Calculated properties

| Formula | Symmetry | System | experimental value | Method | Remark | Result |
|---|---|---|---|---|---|---|
| RbNbCl6 | - | two-dimensional (2D) nanosheet | - | GGA-PBEsol | - | electron band mass 1.13 m_e |
| VPtSe4 | P2/m | at 1 GPa | - | optB88-vdW | - | DOS within ~0.2 eV of E_F 0.548 states/eV per atom; spin polarisation near the Fermi level 63.46 %; largest single-site spin moment (m_max) 1.400 μ_B |
| hexagonal TaNbW2S8 | No. 187 | - | - | r2SCAN+rVV10 | - | calculated VBM–CBM gap 0.00 eV |
| triclinic SbI3Cl8 | No. 2 | +0.5% [100] uniaxial strain | - | PBE+D3(BJ) | doubtful | mean high-frequency relative permittivity 4.524; direction-averaged n(0) 2.127 |
| Sr3Hf2PbO9 | P-3m1 | - | - | DFT-LDA | - | calculated VBM–CBM gap 3.14 eV |
| GaB3N2P2 | Pmm2 | - | - | PBE+D3(BJ) | - | softest optical mode frequency at q = 0 (negative if unstable) -144.9 cm^-1 |
| monoclinic Mg2HfSiO6 | No. 9 | - | - | GGA-PBEsol | - | mass density 5.239 g/cc; average nearest-neighbor distance 1.832 angstrom; cell length a 10.55 angstrom; cell parameter along the b axis 8.831 angstrom; cell length c 5.221 angstrom; lattice angle β of the conventional cell 113.7 degrees |
| CoPdSi2 | P21 | -3% biaxial strain in the (001) plane | - | GGA-PBEsol | - | DOS within ~0.2 eV of E_F 0.397 states/eV per atom; energy difference ΔE with respect to the unstrained lattice 14.62 meV/atom; direction-averaged in-plane stress σ_ip (positive for tension) -6.171 GPa |
| w-BN | No. 186 | - | BN (hexagonal (α-BN), P63/mmc): band gap 6.0 eV (approximate) | GW (G0W0@PBE) | - | calculated VBM–CBM gap 6.75 eV |
| Zr3Cl4F2 | - | sheet | - | PW91 | - | ionization energy 4.10 eV |
| hexagonal Zn3B2Ge3C2 | No. 187 | - | - | optB86b-vdW | - | calculated VBM–CBM gap 0.00 eV |
| rhombohedral Zr2Y | No. 166 | - | - | GGA-PBEsol | - | ΔH_f 0.10 eV per atom |
| hexagonal Ga3N2P | No. 186 | - | - | SCAN | - | DOS within ~0.4 eV of E_F 0.051 states/eV per atom |
| trigonal Ta3Nb3C2N4 | No. 164 | - | - | MACE-MPA-0 (machine-learned potential) | - | elastic stiffness constant C11 449.8 GPa; elastic stiffness constant C12 298.5 GPa; elastic stiffness constant C13 281.1 GPa; elastic stiffness constant C33 407.8 GPa; elastic stiffness constant C44 26.49 GPa |
| GeSnC2 | P-6m2 | - | - | rev-vdW-DF2 | - | softest optical mode frequency at q = 0 (negative if unstable) -194.4 cm^-1 |
| tetragonal SiWO5 | No. 107 | at p = 3 GPa | - | PBE+SOC | - | mean atomic volume 14.7 Å³ per atom |
| tetragonal SrCaFe2O6 | No. 123 | -3% equibiaxial strain in (100) | - | GGA-PBE | - | calculated VBM–CBM gap 0.00 eV |
| monoclinic Sc5InN6 | No. 10 | - | - | optB88-vdW | - | directionally averaged hole effective mass (harmonic mean) 0.452 m_e |
| alpha-Ta5Si3 | No. 140 | under biaxial strain of +1% in the (001) plane, other dimensions fixed | - | SevenNet-l3i5 (machine-learned potential) | - | energy difference ΔE with respect to the unstrained lattice 4.766 meV/atom; direction-averaged in-plane stress σ_ip (positive for tension) 4.659 GPa |
| SnSi4C5 | P3m1 | - | - | HSE06@PBE | - | calculated VBM–CBM gap 1.72 eV |
| tetragonal Cs2PbSnI6 | No. 123 | - | - | GGA-PBE | - | directionally averaged hole effective mass (harmonic mean) 0.069 m_e |
| tetragonal Co3Cu3Cd2N2 | No. 115 | +1.6% equibiaxial strain in (001) | - | GGA-PBE | - | out-of-plane strain ε_⊥ for the (001) orientation -1.512 % |
| orthorhombic ordered W0.5Mo0.5 | No. 65 | - | - | PBE+rVV10L | - | DOS within ~0.4 eV of E_F 0.570 states/eV per atom |
| SnGe9 | R3m | - | - | GFN1-xTB (tight binding) | - | DOS within ~0.2 eV of E_F 0.053 states/eV per atom |
| monoclinic ordered Ga0.25Al0.75N | No. 8 | under biaxial strain of +2.4% in the (001) plane, other dimensions fixed | - | GGA-PBEsol | - | average nearest-neighbor distance 1.923 angstrom; shortest Al–neighbor distance in the first coordination shell 1.914 angstrom; maximum first-shell bond length around aluminum 1.943 angstrom |
| trigonal Ga2AlAs3 | No. 156 | - | - | GLLB-SC | - | electron band mass 0.07 m_e |
| trigonal Al2GaP2As | No. 156 | -1.5% equibiaxial strain in (10-10) | - | GFN1-xTB (tight binding) | - | energy difference ΔE with respect to the unstrained lattice 4.066 meV/atom; direction-averaged in-plane stress σ_ip (positive for tension) -2.042 GPa |
| trigonal PtAs2 | No. 164 | - | PtAs2 (cubic pyrite, Pa-3): bulk modulus 224 GPa (powder, synchrotron X-ray diffraction in diamond anvil cell) | PBE+D3(BJ) | - | bulk modulus K 96 GPa |
| ScRe5Sn2C2 | I4/mmm | - | - | GGA-PBE | - | ΔH_f 0.28 eV per atom |
| rhombohedral YAlO3 | No. 167 | - | YAlO3 (Pnma): density 5.37 g/cm³ (298 K, Ce-activated) | GGA-PBEsol | - | mass density 5.405 g/cc; average nearest-neighbor distance 1.957 angstrom; cell length a 5.260 angstrom; cell length c 12.61 angstrom; minimum nearest-neighbour distance for Al 1.889 angstrom |
| orthorhombic Cd2ZnS2Se | No. 44 | - | - | PET-OMat-S (machine-learned potential) | - | ΔH_f -0.68 eV per atom |
| rhombohedral Li2CaMn3O8 | No. 166 | - | - | SevenNet-l3i5 (machine-learned potential) | - | elastic stiffness constant C44 25.26 GPa; Hill-averaged Poisson ratio 0.275; polycrystalline longitudinal elastic wave velocity v_l 6.287 km/s; S-wave velocity of the polycrystalline material 3.502 km/s; Debye temperature derived from elastic moduli 507.5 K |